How well do first-principles methods describe BaAlF5 (P212121)?

Volume
- calculated, hybrid DFT (HSE06): 13.94 Å³/atom
- calculated, DFT (r2SCAN): 13.41 Å³/atom
- lab: 13.55 Å³/atom (diffraction)

Density
- calculated, DFT (r2SCAN): 4.59 g/cm³
- calculated, hybrid DFT (HSE06): 4.41 g/cm³
- lab: 4.53 g/cm³ (α, orthorhombic, powder)